NiCu2Sn4 (R-3m), -4.5% biaxial strain in the (0001) plane; DFT-PBEsol; DOS near E<sub>F</sub> (about ±0.2 eV) 0.415 states/eV per atom; E(ε) − E(0) 40.03 meV per atom; mean biaxial stress (tension positive) -6.909 GPa
orthorhombic PbMgNaCs (Ama2), +0.75% uniaxial strain along [001]; DFT-PBEsol (remark: doubtful: the average over energy may be far from the value at the Fermi level itself, and can even change the other way); DOS near E<sub>F</sub> (about ±0.2 eV) 0.390 states/eV per atom
fct iron platinum, +3% shear strain between [110] and [001]; r²SCAN+SOC; DOS near E<sub>F</sub> (about ±0.2 eV) 0.624 states/eV per atom; maximum site-projected spin moment 3.238 μ_B; maximum on-site orbital magnetic moment (absolute value) 0.065 μ_B [observed: FePt (P4/mmm): ordered moment = 2.8 μB (for Fe, by neutron diffraction, on a bulk sample)]
cubic HgKRbSb (F-43m); DFT-HSE06; DOS near E<sub>F</sub> (about ±0.2 eV) 0.457 states/eV per atom; mean carrier speed at the Fermi energy 4.520 10⁵ m/s
tetragonal S (sulphur) (I4/mmm); DFT (LDA); DOS near E<sub>F</sub> (about ±0.2 eV) 0.300 states/eV per atom; mean carrier speed at the Fermi energy 9.413 10⁵ m/s
tetragonal Co<sub>5</sub>Al<sub>4</sub> (I4/mmm), on the lattice of Fe4Co5; optB88-vdW; DOS near E<sub>F</sub> (about ±0.2 eV) 1.047 states/eV per atom; maximum site-projected spin moment 0.943 μ_B
tetragonal AlAgCoTi (I-4m2); DFT (LDA); DOS near E<sub>F</sub> (about ±0.2 eV) 0.891 states/eV per atom; mean carrier speed at the Fermi energy 2.314 10⁵ m/s
hexagonal Al<sub>3</sub>Au<sub>2</sub>IrHf<sub>3</sub> (P-62m), at 12 GPa; LAK; DOS near E<sub>F</sub> (about ±0.2 eV) 0.390 states/eV per atom